DFT results

r²SCAN gives Li₂TiCl₅ in P2/m a largest atomic magnetic moment of 0.73 μB, a μ_0M_s of 0.00 T and an energy gain of the FM state over the most stable alternative spin configuration of -11 meV per magnetic atom.
As measured, ZnCr2Se4 (Fd-3m) has an ordered moment of 3 μB (for Cr, 4.2 K). As measured, ZnCr2Se4 (spinel, Fd-3m) has a saturation moment per atom of 0.8571 μB (2 K, magnetisation). r²SCAN gives ZnCr₂Se₄ in P6₃mc a largest atomic magnetic moment of 2.98 μB, a μ_0M_s of 0.48 T and an energy gain of the FM state over the most stable alternative spin configuration of 8 meV per magnetic atom.
r²SCAN gives LuMnB₂ in Pnma a largest atomic magnetic moment of 2.40 μB and a magnitude of the spin polarization at the Fermi level of 0.0 %.
r2SCAN+U predicts that Li₂CrCl₄ in Fdd2 has a largest atomic magnetic moment of 3.46 μB, a μ_0M_s of 0.31 T and an energy gain of the FM state over the most stable alternative spin configuration of 1 meV per magnetic atom.